Simulation summary

Calculations on a 2D form of AlBCO with DFT (LDA) yield a lowest q = 0 optical phonon frequency ν$_{opt}$ (minus sign if imaginary) of 131.7 cm-1.

Calculations on wurtzite CdTe in P6$_{3}$mc (+1.5% [1-100] uniaxial strain, lateral dimensions fixed) with DFT-PBE (remark: without LO-TO splitting) yield a maximum zone-center phonon frequency (no LO-TO splitting) of 136 cm-1. Experimentally, unstrained CdTe (F-43m) has a highest zone-centre phonon of 141 cm⁻¹ (Raman scattering).

Calculations on SiSn in Cm with DFT-PBE yield a volume of 27 Å³ per atom.

With SCAN, we obtain for hcp Rh (+0.8% uniaxial deformation along [11-20]) a calculated energy band gap of 0.0 eV. Experiment gives unstrained Rh (phase not stated) a band gap of 0 eV (a metal, no gap).

Calculations on a sheet of AlOCl (on the lattice of FeOCl) with WC yield a CBM depth below vacuum of 2.5 eV.

Calculations on Sr$_{2}$BaP$_{2}$O$_{8}$ in R-3m (under biaxial strain of +1.5% in the (0001) plane) with RPBE yield a conduction-band effective mass of 0.43 m0.

Calculations on AlInO$_{3}$ in R32 with DFT (LDA) (remark: doubtful) yield a directional harmonic mean hole mass ⟨1/m$_{h}$*⟩⁻¹ of 1.767 m0.

Calculations on Ga$_{3}$Au in Amm2 (sheared by +1.5% between the [010] and [100] axes) with DFT-PBEsol yield a density of states N(E) averaged over approximately E$_{F}$ ± 0.2 eV of 0.355 states/eV per atom, an average electron speed at the Fermi level of 10.47 10⁵ m/s, an E$_{strained}$ − E$_{unstrained}$ of 0.280 meV atom⁻¹ and a tangential stress of 0.334 GPa.

Calculations on Pb$_{5}$SnSi$_{2}$ in P3m1 (at 1.5 GPa) with DFT-PBE yield a volume of 35 Å³ per atom.

Calculations on CdHg$_{2}$SeTe$_{2}$ in I-4m2 with DFT-PBEsol yield a volume of 33 Å³ per atom.

Calculations on MoZrGeSi$_{3}$ in Amm2 with SCAN (remark: doubtful: it includes the strain energy of another functional's geometry) yield an enthalpy of formation of -0.3 eV atom⁻¹.

Calculations on AuCNS in P6$_{3}$mc with PET-MAD-S 1.6 (machine-learned potential) yield an enthalpy of formation of 0.4 eV atom⁻¹.

Calculations on Ga$_{2}$InP$_{3}$ in C222$_{1}$ (in the unit cell of InGa$_{2}$As$_{3}$) with DFT-PBEsol yield a conduction-band effective mass of 0.04 m0.

Calculations on TaK$_{2}$SbO$_{6}$ in Fm-3m with DFT-PBEsol yield a calculated smallest direct gap of 2.751 eV.

With MACE-MPA-0+D3(BJ) (machine-learned potential), we obtain for CaZn2P2 in P-3m1 (+1.5% biaxial strain in the (10-10) plane) an E$_{strained}$ − E$_{unstrained}$ of 3.844 meV atom⁻¹ and an average in-plane stress (tensile positive) of 2.152 GPa.

Calculations on Tb3FeAlS7 in P63 with DFT-PBE yield a cell parameter a of 9.631 angstrom and a c-axis lattice parameter of 6.140 angstrom.